According to r²SCAN+U, a (001)-oriented CuNiGeO$_4$ surface [Imma] has an ionization potential (IP) of 6.80 eV.

According to r²SCAN+rVV10, CuMoTe2S6 [P2] has a density ρ of 3.74 g/cm3, an energy above the convex hull of competing phases of 179 meV/atom, an E$_{coh}$ per atom of 3.54 eV per atom and a N(E$_F$) of 0.40 per eV per atom.

At the HSE06 hybrid DFT level, MgMnGeTe$_3$ [Pmn2$_1$] shows a calculated electronic band gap of 0.60 eV.

According to r²SCAN+U, Ga$_3$TiO$_6$ [Cmcm] has a cell volume per atom of 12.5 Å³ per atom.

According to r2SCAN meta-GGA, ordered ScAs$_{0.5}$P$_{0.5}$ [R$\bar{3}$m] has a magnetic moment of 0.00 μB/atom.

According to r2SCAN meta-GGA, NbV$_2$Mn$_4$Ga [I4/mmm] has a cell volume per atom of 13.9 Å³ per atom.

According to r2SCAN meta-GGA, MgHf2Ta2C2 [I4/mmm] has an enthalpy of formation of -0.60 eV per atom.

According to r2SCAN meta-GGA, Zr$_2$Sb$_2$O$_7$ [Cc] has a bulk modulus B of 71 GPa.

At the r²SCAN+DMFT at 600 K with a fixed double counting, paramagnetic level, Zr2Co2In [P4/mbm] (double counting: fixed, bands: r2scan, kelvin: 600) shows a calculated paramagnetic-phase band gap from dynamical mean-field theory of 0.0 eV, a DMFT mass renormalization of 1.34, an electronic specific heat coefficient γ per formula unit from dynamical mean-field theory of 16.0 mJ/(mol K²), a max. long-lived local moment m$_z$ (DMFT, PM phase) of 0.30 Bohr magnetons and a maximum root-mean-square z component of the instantaneous local moment in DMFT of 1.43 Bohr magnetons.

According to HSE06 hybrid DFT, Y$_3$Au$_2$Ga$_9$ [Immm] has a calculated electronic band gap of 0.00 eV.

According to r2SCAN meta-GGA, Mn$_5$Si$_2$B [I4/mcm] has an enthalpy of formation of -0.29 eV per atom.

According to r²SCAN+rVV10, SbSiSe$_4$ [P$\bar{1}$] has a density ρ of 4.42 g/cm3, an energy above the convex hull of competing phases of 28 meV/atom and an E$_{coh}$ per atom of 3.42 eV per atom.

According to r2SCAN meta-GGA, Ni$_2$TeO$_6$ [P312] has a bulk modulus B of 55 GPa.

At the r²SCAN+rVV10 level, a (001)-oriented Nb$_3$O$_2$Br$_2$F$_9$ surface [P$\bar{1}$] shows an ionization potential (IP) of 7.64 eV.

At the r²SCAN+U level, tenorite (copper monoxide) shows a bulk modulus B of 112 GPa.

According to r²SCAN+rVV10, MgGe$_2$Bi$_2$ [R$\bar{3}$m] has a density ρ of 7.41 g/cm3, an energy above the convex hull of competing phases of 180 meV/atom, an E$_{coh}$ per atom of 2.93 eV per atom and a N(E$_F$) of 0.26 per eV per atom.

According to r²SCAN+rVV10, PtCu$_2$P$_2$ [Cmmm] has a density ρ of 7.86 g/cm3, an energy above the convex hull of competing phases of 423 meV/atom, an E$_{coh}$ per atom of 4.35 eV per atom and a N(E$_F$) of 0.40 per eV per atom.

According to DFT (PBEsol), a (111)-oriented FeCoB surface [Fmmm] has an E$_{vac}$ − E$_F$ of 4.58 eV.

At the r2SCAN meta-GGA level, Cs$_4$NaPbNS$_3$ [P1] shows a density ρ of 3.98 g/cm3, an energy above the convex hull of competing phases of 51 meV/atom and an E$_{coh}$ per atom of 3.02 eV per atom.

At the r²SCAN+rVV10 level, RbBeSb [Pnma] shows a calculated smallest valence-to-conduction band separation at the same k-point of 1.21 eV.

According to r2SCAN meta-GGA, sodium ferrite [R32] has a magnetic moment of 0.00 μB/atom. When NaFeO2 (R-3m) is measured, the saturation moment per atom is 1.25 μB (in a saturating field, pulsed-field magnetization to 25 T).

At the r2SCAN meta-GGA level, Ca$_2$La$_6$YNi$_3$N$_9$ [C2/m] shows a density ρ of 6.14 g/cm3, an energy above the convex hull of competing phases of 33 meV/atom, an E$_{coh}$ per atom of 5.49 eV per atom and a N(E$_F$) of 0.30 per eV per atom.

At the r2SCAN meta-GGA level, Bi8IrO15 [P1] shows a modulus of rigidity of 24 GPa and a Young's modulus of 61 GPa.

At the r2SCAN meta-GGA level, Si5O(PO4)6 [R-3] shows a cell volume per atom of 12.0 Å³ per atom.